First-principles data

PBE run on cubic PtMg2 [Fm-3m] finished: D(E) averaged from about 0.2 eV below to about 0.2 eV above EF = 0.294 states/eV per atom, mean magnitude of the group velocity on the Fermi surface = 9.733 10⁵ m/s, Hill shear modulus = 25.40 GPa, Hill Young's modulus EH = 67.90 GPa, elastic constant C11 = 109.3 GPa, elastic constant C12 = 49.08 GPa
PBEsol run on MgAlCH [P4/mmm], -1.5% uniaxial strain along [110] finished: D(E) averaged from about 0.2 eV below to about 0.2 eV above EF = 0.113 states/eV per atom, strain energy = 1.107 meV per atom, σ_uniaxial (tensile > 0) = -2.351 GPa
PBEsol run on orthorhombic MoPtNi [Imm2], uniaxial strain ε = +1% along [001] finished: D(E) averaged from about 0.2 eV below to about 0.2 eV above EF = 0.669 states/eV per atom, mean magnitude of the group velocity on the Fermi surface = 4.201 10⁵ m/s, strain energy = 1.280 meV per atom, σ_uniaxial (tensile > 0) = 3.222 GPa
PBE run on rhombohedral TlGaPAs [R3m], fixed InGaPAs cell (remark: doubtful) finished: D(E) averaged from about 0.2 eV below to about 0.2 eV above EF = 0.049 states/eV per atom
rev-vdW-DF2 run on 1T-PtSe2 [P-3m1], uniaxial strain ε = -1% along [0001] finished: D(E) averaged from about 0.2 eV below to about 0.2 eV above EF = 0.220 states/eV per atom, mean magnitude of the group velocity on the Fermi surface = 4.152 10⁵ m/s, strain energy = 0.227 meV per atom, σ_uniaxial (tensile > 0) = -0.329 GPa
PBEsol run on hexagonal ordered Si0.5Ge0.5 [P6_3/mmc] finished: D(E) averaged from about 0.2 eV below to about 0.2 eV above EF = 0.367 states/eV per atom, Hill shear modulus = 28.40 GPa, Hill Young's modulus EH = 76.36 GPa, E − E(P3m1) = 252.9 meV per atom, Poisson's ratio (Voigt–Reuss–Hill average) = 0.344, polycrystalline longitudinal elastic wave velocity vl = 5.047 km s⁻¹
PBEsol run on orthorhombic HfVS4 [Cmmm] finished: D(E) averaged from about 0.2 eV below to about 0.2 eV above EF = 0.600 states/eV per atom, spin polarization near EF = 83.59 %, highest spin moment of any atom = 1.006 μ_B
PBE run on orthorhombic FeCoNi [Amm2] finished: D(E) averaged from about 0.2 eV below to about 0.2 eV above EF = 0.900 states/eV per atom, spin polarization near EF = -55.17 %, highest spin moment of any atom = 2.435 μ_B
LDA run on trigonal AuInBr4 [P3m1] finished: D(E) averaged from about 0.2 eV below to about 0.2 eV above EF = 0.922 states/eV per atom
revTPSS run on triclinic IrCu [P-1] finished: D(E) averaged from about 0.2 eV below to about 0.2 eV above EF = 1.230 states/eV per atom
r2SCAN run on TaRuIrCo [Pmmm] finished: D(E) averaged from about 0.2 eV below to about 0.2 eV above EF = 0.781 states/eV per atom, mean magnitude of the group velocity on the Fermi surface = 4.112 10⁵ m/s
LAK run on Ge7C [P-43m] finished: D(E) averaged from about 0.2 eV below to about 0.2 eV above EF = 0.053 states/eV per atom
revPBE run on tetragonal TaNbS5 [I4mm] finished: D(E) averaged from about 0.2 eV below to about 0.2 eV above EF = 0.448 states/eV per atom
PBE run on NbTi3Si4 [Pmmm], +1.5% biaxial strain in the (100) plane finished: D(E) averaged from about 0.2 eV below to about 0.2 eV above EF = 0.625 states/eV per atom, strain energy = 4.073 meV per atom, half-trace of the in-plane stress tensor (compression negative) = 2.986 GPa
PBE run on β1-NiZn [P4/mmm] finished: D(E) averaged from about 0.2 eV below to about 0.2 eV above EF = 0.311 states/eV per atom, mean magnitude of the group velocity on the Fermi surface = 7.260 10⁵ m/s
PBE run on tetragonal PtNi [P4/nmm] finished: D(E) averaged from about 0.2 eV below to about 0.2 eV above EF = 1.450 states/eV per atom, mean magnitude of the group velocity on the Fermi surface = 2.795 10⁵ m/s, spin polarization near EF = -49.11 %, highest spin moment of any atom = 0.729 μ_B, polarization-averaged intraband plasma energy = 6.303 eV, ħω_p,ab = 6.663 eV; vs measured: Ni0.5Pt0.5 (alloy, Fm-3m): ordered moment = 0.28 μB (for Ni, magnetic diffuse neutron scattering)
PBEsol run on MnCoNi6 [P4/mmm], -3% uniaxial strain along [110], other dimensions held finished: D(E) averaged from about 0.2 eV below to about 0.2 eV above EF = 1.178 states/eV per atom, spin polarization near EF = -56.97 %, highest spin moment of any atom = 3.140 μ_B, σ_uniaxial (tensile > 0) = -13.23 GPa
PBE run on orthorhombic ordered Ge0.5Si2Sn0.5C2 [Imm2], (001) in-plane biaxial strain of +2% finished: D(E) averaged from about 0.2 eV below to about 0.2 eV above EF = 0.108 states/eV per atom, half-trace of the in-plane stress tensor (compression negative) = 5.358 GPa
BLYP run on orthorhombic Co2Pt3PdSi3 [Amm2] finished: D(E) averaged from about 0.2 eV below to about 0.2 eV above EF = 0.718 states/eV per atom, spin polarization near EF = -68.76 %, highest spin moment of any atom = 1.107 μ_B
PBE run on WPtNi [Imm2], +3.6% shear strain between [001] and [100] finished: D(E) averaged from about 0.2 eV below to about 0.2 eV above EF = 0.582 states/eV per atom, mean magnitude of the group velocity on the Fermi surface = 4.572 10⁵ m/s
PBE run on hexagonal TaMoN2 [P-6m2] finished: D(E) averaged from about 0.2 eV below to about 0.2 eV above EF = 0.409 states/eV per atom
r2SCAN run on orthorhombic VW3 [Cmmm], +2.4% (010) biaxial strain, out-of-plane dimension fixed finished: D(E) averaged from about 0.2 eV below to about 0.2 eV above EF = 0.497 states/eV per atom, mean magnitude of the group velocity on the Fermi surface = 5.515 10⁵ m/s, half-trace of the in-plane stress tensor (compression negative) = 13.80 GPa
PBE+D3(BJ) run on trigonal NbS2 [P-3m1], (0001) in-plane biaxial strain of +2% finished: D(E) averaged from about 0.2 eV below to about 0.2 eV above EF = 0.625 states/eV per atom, mean magnitude of the group velocity on the Fermi surface = 4.343 10⁵ m/s, strain energy = 8.459 meV per atom, half-trace of the in-plane stress tensor (compression negative) = 3.666 GPa
PBEsol run on tetragonal Co2HfSi2 [I4/mmm], (001) in-plane biaxial strain of +1.2% finished: D(E) averaged from about 0.2 eV below to about 0.2 eV above EF = 0.567 states/eV per atom, strain energy = 4.182 meV per atom, half-trace of the in-plane stress tensor (compression negative) = 3.867 GPa